r2SCAN+rVV10 gives Rb2PtI6 (rubidium hexaiodoplatinate) [Fm-3m] a formation energy per atom of -0.91 eV/atom.

r2SCAN meta-GGA gives cubic rubidium cadmium chloride [Pm-3m] a formation energy per atom of -1.75 eV/atom. Experimentally, RbCdCl3 (Pnma) has a formation enthalpy of -856.3 kJ/mol (by solution calorimetry).

r2SCAN+rVV10 gives Mn3Rh4Sb3 [P-3m1] a formation energy per atom of -0.51 eV/atom.

r2SCAN+U predicts that Ni5HfO4(BO3)2 [Pnma] has a formation energy per atom of -2.09 eV/atom.

DFT (PBE) gives wulfenite (lead molybdate) a formation energy per atom of -1.84 eV/atom. Experimentally, it has a formation enthalpy of -1.8191 eV/atom (tetragonal, 298 K).

r2SCAN+rVV10 gives WSi4ON6 [P-6m2] a formation energy per atom of -1.40 eV/atom.

r2SCAN meta-GGA gives NiB4O7 [Cmcm] a formation energy per atom of -2.32 eV/atom.

r2SCAN meta-GGA gives NaZn4Sb2As [R-3m] a formation energy per atom of -0.20 eV/atom.